Crystal & Symmetry & System & Functional & Remark & Result & experimental value \\
\hline
AlW3 & Pm-3n, #223 & - & GGA-PBE & - & volume 15.7 Å³ per atom & - \\
Cu5MgO6 & Cm, #8 & - & GGA-PBE & - & net moment 0.15 μB per atom & - \\
CdS2Zn & P3m1, #156 & - & r²SCAN & - & mean electron mass 0.19 electron masses & - \\
PtS2Se2Ti & Pm, #6 & - & PBE+D3(BJ) & - & lattice constant a 5.656 Å; lattice constant b 3.537 Å; lattice constant c 5.826 Å; density 6.627 g/cm³; mean distance to the nearest neighbour 2.416 Å; β of the conventional cell 90.47 ° & - \\
B2 HfPt & Pm-3m, #221 & - & r²SCAN & - & density of states within about 0.2 eV of the Fermi level 0.721 states/eV per atom & - \\
beta′-AgZn & Pm-3m & +1% uniaxial strain along [111], other dimensions held & GGA-PBE & - & density of states within about 0.2 eV of the Fermi level 0.252 states/eV per atom; mean Fermi velocity 14.01 10⁵ m/s; energy relative to the unstrained cell 0.546 meV/atom; uniaxial stress, positive in tension 1.437 GPa & - \\
3C-SiC & F-43m & -1.5% biaxial strain in the (111) plane & GFN1-xTB (tight binding) & - & mean electron mass 0.42 electron masses & unstrained SiC (zincblende, F-43m): electron mass = 0.31 m_e \\
Co2RhTa & P4/mmm, #123 & - & GGA-PBEsol & - & density of states within about 0.2 eV of the Fermi level 0.843 states/eV per atom; mean Fermi velocity 3.121 10⁵ m/s; shear modulus (Hill average) 153.0 GPa; Young's modulus (Hill average) 388.1 GPa; elastic constant C11 429.6 GPa; elastic constant C12 222.5 GPa & - \\
O6Pb2SnTi & Amm2, #38 & - & GGA-PBE & doubtful & hole mass (harmonic mean over directions) 0.700 m_e & - \\
Hf4AlN3 & P63/mmc & on the lattice of Ti4AlN3 & GGA-PBEsol & - & calculated band gap 0.00 eV & - \\
O2Zr & P42/nmc, #137 & - & CHGNet 0.3.0 (machine-learned potential) & - & volume 11.7 Å³ per atom & volume = 11.16 Å³/atom (diffraction) \\
GeO7SiY2 & Cm, #8 & - & LDA & doubtful: it includes the strain energy of another functional's geometry & energy of formation -3.23 eV per atom & - \\
Ir5NbTa2Ti2 & P4/mmm, #123 & - & GGA-PBEsol & - & energy of formation -0.69 eV per atom & - \\
CuW3 & Fm-3m & - & PW91 & - & density of states at the Fermi level 1.171 states/eV per atom & - \\
Y2ZnP2Br2 & R3m & - & GGA-PBE & - & volume 28.1 Å³ per atom & - \\
InPd2Sc & Fm-3m, #225 & on the lattice of ScAg2In & PET-OMat-S (machine-learned potential) & - & longitudinal speed of sound in a polycrystal 3.627 km/s; transverse speed of sound in a polycrystal 1.687 km/s; elastic Debye temperature 209.7 K & - \\